DFT results

formula & space group & system & theory & remark & result & measured \\
\hline
Li2SrGeS4 & I-42m & +1.6% biaxial strain in the (001) plane & LDA & - & orientationally averaged effective hole mass (harmonic average) 0.700 m0; total energy per atom referenced to zero strain 2.836 meV per atom; mean in-plane stress σ_∥ (positive = tensile) 1.496 GPa & - \\
ordered MoS1.5Te0.5 & - & 2D sheet, -1.5% in-plane biaxial strain & PBE & - & orientationally averaged effective hole mass (harmonic average) 3.984 m0 & - \\
Ga4SSe2Te & No. 156 & - & LDA & - & orientationally averaged effective hole mass (harmonic average) 0.263 m0 & - \\
AlGa2N3 & No. 186 & - & RPBE & - & orientationally averaged effective hole mass (harmonic average) 0.608 m0 & - \\
Al3In2N8Sc3 & No. 8 & biaxial ε_∥ = +0.75%, (010) plane & SCAN & - & orientationally averaged effective hole mass (harmonic average) 0.517 m0 & - \\
ordered CdS0.2Se0.8 & No. 160 & - & LDA & - & orientationally averaged effective hole mass (harmonic average) 0.122 m0 & - \\
ordered Hf0.25Zr0.75O2 & No. 115 & - & GLLB-SC & doubtful & orientationally averaged effective hole mass (harmonic average) 1.607 m0 & - \\
NaOSbSe & No. 160 & - & PBE+U & - & orientationally averaged effective hole mass (harmonic average) 1.029 m0 & - \\
HfO6Sr2Ti & No. 123 & uniaxially strained by -1% along [100] & PBEsol & doubtful & orientationally averaged effective hole mass (harmonic average) 1.219 m0 & - \\
cesium tin(IV) chloride & No. 139 & - & PBE & doubtful & orientationally averaged effective hole mass (harmonic average) 2.258 m0 & - \\
WZ indium(III) phosphide & - & (11-20) in-plane biaxial strain of -3%, no out-of-plane cell relaxation & PBE+D3 & - & orientationally averaged effective hole mass (harmonic average) 0.204 m0 & InP (P63mc): hole mass 0.81 m_e (nanostructure, along c, magneto-photoluminescence up to 29 T) \\
AlAuMo2O8 & No. 3 & - & PBE & doubtful & orientationally averaged effective hole mass (harmonic average) 1.179 m0 & - \\